Calculated properties

Calculations on tetragonal CsAuBr3 perovskite (space group I4/mmm) with r2SCAN+rVV10, corrected for spin-orbit coupling yield an E_f of -1.02 eV atom⁻¹.
With r2SCAN+D3, we obtain for cubic K4Si23 (space group Pm-3n) a lattice parameter a of 10.243 Å. Experimentally, it has a = 10.275 Å (clathrate I).
Calculations on trigonal RbAg2SbS4 (space group P3_221) with HSE06+D3 yield a lattice parameter a of 6.567 Å and a c of 16.440 Å. Experiment gives it a = 6.63, c = 16.7 Å (crystal structure determination).
With BLYP, we obtain for rhombohedral CrBr3 (remark: it relaxed far from the starting structure) an E_f of -0.86 eV atom⁻¹. Experimentally, it has a formation enthalpy of -432.6 kJ/mol, or -1.121 eV/atom (298.15 K).